Computed values

| crystal | space group | system | measured | functional | remark | result |
|---|---|---|---|---|---|---|
| ScGaAl2N4 | I-4 | - | - | PET-OMat-S (machine-learned potential) | without LO-TO splitting | highest optical phonon frequency at Γ 662 cm^-1 |
| AuPt | P4/mmm, #123 | - | - | PBEsol | - | largest normal-mode wavenumber at the simulation cell's Brillouin-zone center 176.8 cm^-1; mixing energy relative to Pt and Au in the Fm-3m structure 79.97 meV/atom |
| Ag<sub>3</sub>Rh | P-6m2, #187 | - | - | PBEsol | - | min. optical phonon freq. at Γ (imag. as negative) 52.47 cm^-1 |
| beta-Mg3As2 | P-3m1 | - | a = 4.264, c = 6.738 Å (La2O3 type); Mg3As2 (cubic, Ia-3): density 3.148 g/cm³ (298 K) | PBEsol | - | volumetric mass density 3.521 g cm⁻³; mean nearest-neighbor separation 2.665 Å; lattice constant a 4.262 Å; length of lattice vector c 6.680 Å; average distance from the As site to its 7 nearest neighbors 2.753 Å |
| MgTe<sub>3</sub>Zn<sub>2</sub> | I-4m2, #119 | - | - | PBE | - | cell volume per atom 31.0 A^3/atom |
| hexagonal lanthanum oxysulfide | - | at 16 GPa | La2O2S (P-3m1) at ambient pressure: volume 19.70 Å³/atom (diffraction) | rSCAN | - | cell volume per atom 17.6 A^3/atom |
| Hf<sub>2</sub>N<sub>4</sub>TiZr | P4mm, #99 | - | - | PBEsol | without LO-TO splitting | highest optical phonon frequency at Γ 647 cm^-1 |
| Nb2MoCN2 | P-6m2 | - | - | r²SCAN | - | basal-plane ρ<sub>e</sub>-ph at room temperature 27.28 μΩ-cm; total EPC strength λ 0.276; mean free path of electrons at room temperature 7.234 nm |
| GaAlP2 | P-4m2 | +2% biaxial strain in the (001) plane | - | PBEsol on HSE06 bands with spin–orbit coupling | doubtful | directionally averaged electron mobility at room temperature 442.2 cm² V⁻¹ s⁻¹; mean μ<sub>e</sub> in the strained plane at room temperature 563.0 cm² V⁻¹ s⁻¹; μ<sub>e</sub> at room temperature (⊥ strained plane) 200.6 cm² V⁻¹ s⁻¹ |
| MgGeN2 | R-3m | - | - | GLLB-SC | - | direction-averaged hole mass m<sub>h</sub> (harmonic mean) 0.793 m_0 |
| beta-NiZn | Pm-3m | on the lattice of NiAl | - | r²SCAN | - | total magnetic moment per atom 0.09 Bohr magnetons per atom |
| Ba2InVO6 | Fm-3m | - | - | PBEsol | - | direction-averaged hole mass m<sub>h</sub> (harmonic mean) 1.226 m_0 |